Simulation summary

hybrid DFT (HSE06) gives Be$_7$HgSi$_8$As$_4$P$_{12}$ [P1, triclinic] a net spin moment of 0.00 μB/atom.
DFT (r2SCAN) predicts that HfNb$_3$C$_4$ [Pm$\bar{3}$m, cubic] has a mass per unit volume of 9.09 g/cm3, an energy relative to the most stable decomposition products of 13 meV/atom, a cohesive energy of the solid of 7.76 eV atom⁻¹ and a total density of states (TDOS) at E$_F$ of 0.31 per eV per atom.
DFT (r2SCAN) predicts that CaReN3 [C2/c] has a bulk modulus B of 57 GPa.
DFT (r2SCAN) predicts that Rh$_3$Si$_7$ (111) [Im$\bar{3}$m, cubic] has an E$_{vac}$ − E$_F$ of 4.84 eV.
DFT (r2SCAN) gives the (012) surface of TiW3 [Immm] an E$_{surf}$ of 3.52 J m⁻².
As measured, ZnCN2 (I-42d) has a band gap of 4.32 eV (indirect gap). DD-RSH-CAM with spin-orbit coupling predicts that ZnCN2 [I-42d] has a calculated bandgap energy of 6.27 eV.
revTPSS gives MgRh$_3$ [Imm2, orthorhombic] a net spin moment of 0.00 μB/atom.
r²SCAN+rVV10 predicts that a neutral cadmium vacancy in CdZnSe$_2$ [P$\bar{4}$m2, tetragonal] (in the cadmium-rich limit) has a formation energy E$_f$ of 3.51 eV.
DFT (r2SCAN) predicts that Ti$_5$GeSi$_2$ (100) [Cmcm, orthorhombic] (slab: large) has a fluorine adsorption energy calculated with the r²SCAN functional of -3.157 eV.
the study of doping limits (r²SCAN+rVV10, against HSE06's band edges) predicts that indium antimonate [Cmmm, orthorhombic] has an E$_{pin}$(p-type) − E$_{VBM}$ of 1.89 eV and an n-type doping limit below the conduction band minimum of -1.26 eV.
DFT (r2SCAN) predicts that ScHf$_7$O$_{16}$ [Fm$\bar{3}$m, cubic] has a net spin moment of 0.00 μB/atom.
DFT (r2SCAN) predicts that Rb$_4$RuO$_4$ (20$\bar{1}$) [C2/m, monoclinic] has a r²SCAN adsorption energy of OH of -0.42 eV, a r²SCAN adsorption energy of OOH of 2.45 eV and a ΔE$_{ad}$(OH) − ΔE$_{ad}$(OOH) from DFT with r²SCAN of -2.87 eV.